Computed values

NaKAs2H4 in C2
functional: r2SCAN+rVV10
density: 2.48 g/cm³
energy above competing phases: 31 meV/atom
cohesive energy: 2.44 eV/atom

Mg4YbS5 in I4/m
functional: DFT-r2SCAN
energy of formation: -1.8 eV/atom

La3Sb5O12 in I-43m
functional: DFT-r2SCAN
volume: 18 Å³/atom

Sn2AlHo2 in P4/mbm
functional: DFT-r2SCAN
energy above competing phases: 110 meV/atom
states at Fermi level: 0.47 per eV per atom

Ba5Sb2Te5F6 in Pm
functional: rev-vdW-DF2
net moment: 0.0 μB/atom

SnGeS3 in Cc
functional: r2SCAN+rVV10
calculated least direct gap: 2.56 eV
expt.: SnGeS3 (P21/c): band gap 2.23 eV

PbHSeBr in C2/m
functional: DFT-r2SCAN
density-of-states mass of the electrons: 1.04 mₑ
electron mass in the lightest direction: 0.35 mₑ
electron mass in the heaviest direction: 2.67 mₑ
electrons' distance to the next band at their edge: 0.95 eV
density-of-states mass of the holes: 1.81 mₑ
hole mass in the lightest direction: 0.59 mₑ

GaCuPtPd in P4/nmm
functional: DFT-r2SCAN
resistivity at 300 K of a square wire 8 nm wide in r2SCAN: 18.6 μΩ cm